Simulation summary

Crystal & Symmetry & System & Theory & Remark & Result & experiment \\
\hline
Cu$_{3}$Nb$_{2}$O$_{8}$ & P-1 & - & PBE0 & not the ground state & calculated gap between filled and empty levels 3.680 eV; largest spin moment on one atom 0.762 μB & ordered moment 0.89 μB (triclinic, polar helicoidal magnetic phase, powder, for Cu, 1.6 K) \\
AgZn$_{4}$ (100) & C2/m & 11.8 Å slab & r²SCAN & - & density of states within about 0.2 eV of the Fermi level 0.259 states/eV per atom & - \\